Simulation summary

crystal  symmetry  case  method  result  measured
L12 trinickel aluminide  -  -  DFT-PBE  density of states N(E) averaged over approximately EF ± 0.2 eV 0.875 states/eV per atom; average Fermi velocity 2.408 10⁵ m/s; spin polarization near EF -38.54 %; largest atomic spin magnetic moment 0.251 Bohr magnetons  ordered moment 0.075 μB (cubic Cu3Au type (L1_2), for Ni, magnetisation)
tetragonal MnCoPd3Ni3  P4mm  uniaxial strain ε = +1% along [001]  DFT-PBE  density of states N(E) averaged over approximately EF ± 0.2 eV 1.085 states/eV per atom; spin polarization near EF -64.57 %; largest atomic spin magnetic moment 3.588 Bohr magnetons; total energy per atom referenced to zero strain 0.429 meV atom⁻¹; uniaxial stress (tension positive) 1.216 GPa  -
Mn2PtPd5  P4/mmm  -  DFT (LDA)  density of states N(E) averaged over approximately EF ± 0.2 eV 1.109 states/eV per atom; spin polarization near EF 11.93 %; largest atomic spin magnetic moment 3.700 Bohr magnetons  -
FeAl  Pm-3m  +1.6% biaxial strain in the (001) plane, other dimensions held  DFT-PBE  density of states N(E) averaged over approximately EF ± 0.2 eV 1.162 states/eV per atom; average Fermi velocity 2.927 10⁵ m/s; spin polarization near EF -76.64 %; largest atomic spin magnetic moment 0.765 Bohr magnetons; total energy per atom referenced to zero strain 7.139 meV atom⁻¹; avg. in-plane stress (+ = tension) 5.811 GPa  unstrained FeAl (Pm-3m): ordered moment 0 μB (for Fe)
hexagonal ThPtPb  P-62m  using the ThCoPb cell parameters  DFT-PBEsol  density of states N(E) averaged over approximately EF ± 0.2 eV 0.902 states/eV per atom  -
GaPSe3  R-3  -  DFT (LDA)  density of states N(E) averaged over approximately EF ± 0.2 eV 0.432 states/eV per atom; shear modulus (VRH average) 11.78 GPa; Young's modulus E in the Hill approximation 31.03 GPa; C11 61.37 GPa; C12 31.68 GPa; C13 14.23 GPa  -
orthorhombic Ti3MoN2  Imm2  (001) plane strained biaxially by -1%  DFT-r2SCAN  density of states N(E) averaged over approximately EF ± 0.2 eV 0.634 states/eV per atom  -
Ta2NbN3  P-6  -3.6% biaxial strain in the (0001) plane  DFT-PBE  density of states N(E) averaged over approximately EF ± 0.2 eV 0.106 states/eV per atom; total energy per atom referenced to zero strain 63.54 meV atom⁻¹; avg. in-plane stress (+ = tension) -25.47 GPa  -
rhombohedral AuAg2PdIn  R3m  -  DFT-r2SCAN  density of states N(E) averaged over approximately EF ± 0.2 eV 0.297 states/eV per atom  -
tetragonal TiMoCoAl5  P4/mmm  -  DFT-PBE  density of states N(E) averaged over approximately EF ± 0.2 eV 0.727 states/eV per atom  -
hcp cobalt  -  -  DFT-r2SCAN  density of states N(E) averaged over approximately EF ± 0.2 eV 0.775 states/eV per atom; average Fermi velocity 3.615 10⁵ m/s; spin polarization near EF -68.30 %; largest atomic spin magnetic moment 1.898 Bohr magnetons  ordered moment 1.71 μB (powder, for Co)
rock-salt lutetium monosulfide  Fm-3m  -  revPBE  density of states N(E) averaged over approximately EF ± 0.2 eV 0.411 states/eV per atom; average Fermi velocity 9.505 10⁵ m/s  -
β-lithium aluminide  Fd-3m  -  DFT (LDA)  density of states N(E) averaged over approximately EF ± 0.2 eV 0.178 states/eV per atom; average Fermi velocity 5.364 10⁵ m/s  -
cubic FeNi  Pm-3m  -  DFT-r2SCAN  density of states N(E) averaged over approximately EF ± 0.2 eV 1.278 states/eV per atom; spin polarization near EF -77.66 %; largest atomic spin magnetic moment 3.045 Bohr magnetons  FeNi (alloy, Fm-3m): ordered moment 2.6 μB (for Fe, neutron diffuse scattering)
orthorhombic Al2TeS  Fmmm  at a pressure of 2 GPa  DFT-r2SCAN  density of states N(E) averaged over approximately EF ± 0.2 eV 0.109 states/eV per atom  -
WMoGe2Si2  Cm  -1.2% biaxial strain in the (010) plane  DFT-r2SCAN  density of states N(E) averaged over approximately EF ± 0.2 eV 0.090 states/eV per atom; total energy per atom referenced to zero strain 6.303 meV atom⁻¹; avg. in-plane stress (+ = tension) -5.931 GPa  -